Simulation summary

crystal, symmetry, functional, volume [A^3/atom], experiment
Al4CoRu7Ta4, "P-43m, no. 215", DFT-PBEsol, 14, -
AlIn3Mg4, "P4/mmm, no. 123", DFT-r2SCAN, 22, -
Br6InSnY, "P312, no. 149", DFT-r2SCAN, 38, -
Br4Cu2Zn, "P-42m, no. 111", DFT-HSE06, 26, -
PbHfO3 (lead hafnate), "Ima2, no. 46", DFT-PBEsol, 15, "PbHfO3 (Pbam): volume = 14.10 Å³/atom (100 K, diffraction)"
Hf9NbO3Ta2, "P-3m1, no. 164", DFT-PBEsol, 17, -
MgS2, "Pa-3, no. 205", DFT-PBEsol, 19, -
YSc4AlN6, C2/m, r2SCAN+D3(BJ), 11, -